Task: estimate the DFT-PBEsol result for Hf2TaNbGe2 [P-4m2].
Answer: bulk modulus B 167 GPa

Q: What does r2SCAN+D3(BJ) give for Ga3Al3Te2SeS3 [P31m] (remark: doubtful)?
A: The reciprocal of the direction-averaged inverse hole effective mass is 0.348 m_0.

Task: estimate the GW (G0W0 from r2SCAN) result for CaIn$_2$O$_4$ (calcium indium oxide) [#63].
Answer: calculated E$_g$ 3.27 eV
In experiments on CaIn2O4 (Pnma), the band gap is 3.2 eV (powder, approximate, RuO2-loaded photocatalyst).

Task: estimate the MACE-MPA-0 (machine-learned potential) result for Ga$_4$AlSbAs$_4$ [#160].
Answer: ΔE$_f$ -0.31 eV per atom

Q: What does DFT (r2SCAN) give for CuAl$_2$PSe$_2$ [#119]?
A: The ΔE$_f$ is -0.74 eV per atom.

Q: What does DFT (r2SCAN) give for RhGeO$_4$ [#65] (+1% uniaxial strain along [010])?
A: The longest center-to-vertex distance in the Rh coordination polyhedron is 1.996 Å and the mean lateral strain ε$_{lat}$ is -0.085 %.

Task: estimate the hybrid DFT (HSE06) result for Hg5Cu [P4/mmm].
Answer: volume 22.4 Å³ per atom

Q: What does HISS+SOC give for Cu$_4$TiTe$_4$ (copper titanium telluride) [#121] (+1.5% uniaxial strain along [110])?
A: The calculated E$_g$ is 1.56 eV.

Task: estimate the DFT (r2SCAN) result for Ca3Sn2PbTe6 [C2/m] (+1% biaxial strain in the (001) plane).
Answer: calculated smallest valence-to-conduction band gap at the same k-point 0.687 eV

Task: estimate the DFT (LDA) result for Zn3SeTe2 [Imm2] (remark: doubtful: it includes the strain energy of another functional's geometry).
Answer: ΔE$_f$ -0.46 eV per atom

Task: estimate the PBEsol+DMFT result for AlNi2In [P63/mmc].
Answer: max. long-lived d moment (PM state) 0.040 μ_B, maximum instantaneous local moment of a d shell 0.950 μ_B and mass enhancement m*/m 1.218

Task: estimate the DFT-PBEsol result for Tl$_2$PbI$_3$Cl [#8].
Answer: avg. distance from I to its 4 NNs 3.356 Å and avg. distance from Cl to its 4 NNs 3.021 Å

Q: What does DFT (r2SCAN) give for BiFeB$_2$O$_6$ [#148] (remark: not the ground state; without LO-TO splitting)?
A: The top zone-centre optical mode is 1231 1/cm.

Task: estimate the hybrid DFT (HSE06) result for VMoSi$_4$ (vanadium molybdenum silicide) [#12].
Answer: elastic-constant Debye temperature T$_D$ 759.9 K

Q: What does DFT-PBEsol give for Mg3Y6Al2In [Immm]?
A: The D(E) averaged from about 0.4 eV below to about 0.4 eV above E$_F$ is 0.630 states/eV per atom, the G$_H$ is 35.82 GPa, the modulus of elasticity (Hill average) is 89.04 GPa, the highest Gamma-point phonon wavenumber of the calculated cell is 253.2 1/cm, the mixing energy relative to MgY$_2$Al and MgY$_2$In in the Fm-3m structure is -1.230 meV/atom and the Poisson's ratio (Voigt–Reuss–Hill average) is 0.243.

Q: What does MS-B86bl give for rhombohedral BiFeO3 [R3c] (-1% biaxial strain in the (10-10) plane)?
A: The highest spin magnetic moment among all atomic sites is 3.899 μ_B.
Measurements on unstrained BiFeO3 (rhombohedrally distorted perovskite, R3c) find an ordered moment of 4.11 μB (single crystal, for Fe).

Task: estimate the DFT-PBEsol result for intermetallic Ru$_2$CuAl [#139] (on the lattice of Pt2CuAl).
Answer: softest optical mode frequency at q = 0 (negative if unstable) 111.4 1/cm

Task: estimate the DFT-PBEsol result for ScVO$_4$ (scandium vanadium oxide) [#13].
Answer: reciprocal of the direction-averaged inverse hole effective mass 1.331 m_0, G$_H$ 60.87 GPa, modulus of elasticity (Hill average) 162.6 GPa, energy difference ΔE with respect to the I41/amd phase 42.62 meV/atom and Poisson's ratio (Voigt–Reuss–Hill average) 0.336

Q: What does MGGAC give for Ba$_3$HfTi$_2$O$_9$ (barium hafnium titanium oxide) [#164] (remark: doubtful)?
A: The reciprocal of the direction-averaged inverse hole effective mass is 1.242 m_0.

Q: What does DFT-PBEsol give for Sc$_3$VP$_4$ (scandium vanadium phosphide) [#156]?
A: The volume is 16.9 Å³ per atom.

Q: What does SevenNet-l3i5 (machine-learned potential) give for Er$_2$BiS$_2$ (erbium bismuth sulfide) [#139] (remark: doubtful: it relaxed to a cell whose proportions differ from the given one's by over 8%)?
A: The softest optical mode frequency at q = 0 (negative if unstable) is 43.35 1/cm.

Task: estimate the DFT-PBEsol result for CdSnO$_3$ (cadmium tin oxide) [#11].
Answer: volume 15.0 Å³ per atom

Task: estimate the DFT (r2SCAN) result for intermetallic TiVW [#107].
Answer: D(E) averaged from about 0.2 eV below to about 0.2 eV above E$_F$ 1.399 states/eV per atom and average electron speed at the Fermi level 3.181 10⁵ m/s

Task: estimate the TPSS result for Ba$_3$Au$_2$Cu$_2$As$_4$ (barium gold copper arsenide) [#164] (remark: doubtful: it includes the strain energy of another functional's geometry).
Answer: ΔE$_f$ -0.64 eV per atom